{"formula": "GeSiO4", "sg": "P2_1", "xc": "DFT-LDA", "V/N [Å^3/atom]": 13.6}
{"formula": "TiIr2NbO8", "sg": "Cmmm", "xc": "DFT (PBE)", "V/N [Å^3/atom]": 11.2}
{"formula": "Ge", "sg": "Ia-3", "xc": "DFT-LDA", "V/N [Å^3/atom]": 20.7, "experiment": "Ge (Fd-3m): volume = 22.64 Å³/atom (298 K, diffraction)"}
{"formula": "Li2TaNbO6", "sg": "R3", "case": "at 12 GPa", "xc": "DFT (PBEsol)", "V/N [Å^3/atom]": 9.9}
{"formula": "PdNi", "sg": "R-3m", "case": "-2% biaxial strain in the (0001) plane", "xc": "MEAM (force field)", "V/N [Å^3/atom]": 12.9}
{"formula": "AgCu2Al", "sg": "P3m1", "xc": "DFT (PBE)", "V/N [Å^3/atom]": 14.2}
{"formula": "bcc Ti", "xc": "GFN1-xTB (tight binding)", "V/N [Å^3/atom]": 17.7, "experiment": "volume = 17.68 Å³/atom (298 K, diffraction)"}
{"formula": "Ga2ZnSe4", "sg": "Aem2", "xc": "DFT (PBEsol)", "V/N [Å^3/atom]": 23.6}
{"formula": "2H-WSSe", "xc": "PBE+D3(BJ)", "V/N [Å^3/atom]": 18.5}
{"formula": "cubic MoBaO3", "xc": "WC", "V/N [Å^3/atom]": 13.1}
{"formula": "AlGaInP3", "sg": "P3m1", "case": "+2% equibiaxial strain in (0001)", "xc": "PET-OMat-S (machine-learned potential)", "V/N [Å^3/atom]": 23.3}
{"formula": "In2Ni8Se", "sg": "P4/mmm", "xc": "DFT (PBE)", "V/N [Å^3/atom]": 13.5}
{"formula": "Ge4SSe3", "sg": "Pm", "xc": "DFT-LDA", "V/N [Å^3/atom]": 21.0}
{"formula": "AlGa2ScO6", "sg": "P4/mmm", "xc": "DFT (PBEsol)", "V/N [Å^3/atom]": 11.4}
{"formula": "CuBiNF", "sg": "R3m", "xc": "rev-vdW-DF2", "V/N [Å^3/atom]": 14.6}
{"formula": "SnSi7", "sg": "Amm2", "xc": "DFT (PBEsol)", "V/N [Å^3/atom]": 21.7}
{"formula": "4H-SnS2", "xc": "PBE+D3(BJ)", "V/N [Å^3/atom]": 22.6}
{"formula": "SnTiO4", "sg": "Cmmm", "xc": "DFT-LDA", "V/N [Å^3/atom]": 11.0}
{"formula": "Sn4PbSe5", "sg": "I4/mmm", "xc": "SevenNet-l3i5 (machine-learned potential)", "V/N [Å^3/atom]": 28.3}
{"formula": "ZnMg3Te4", "sg": "Cmmm", "case": "-1.5% [001] uniaxial strain", "xc": "PET-OMAD-S (machine-learned potential)", "V/N [Å^3/atom]": 24.9}
{"formula": "PdHgPb4", "sg": "I422", "case": "-1% uniaxial strain along [001]", "xc": "PET-OMat-S (machine-learned potential)", "V/N [Å^3/atom]": 27.2}
{"formula": "elpasolite (AlNaK2F6)", "xc": "DFT (PBE)", "V/N [Å^3/atom]": 14.1, "experiment": "volume = 13.36 Å³/atom (diffraction)"}
{"formula": "Al7Ni", "sg": "Cmmm", "case": "-2% [100] uniaxial strain", "xc": "DFT (PBE)", "V/N [Å^3/atom]": 15.4}
{"formula": "Os2P2NCl", "sg": "Pc", "case": "-1.5% [010] uniaxial strain", "xc": "DFT-LDA", "V/N [Å^3/atom]": 13.5}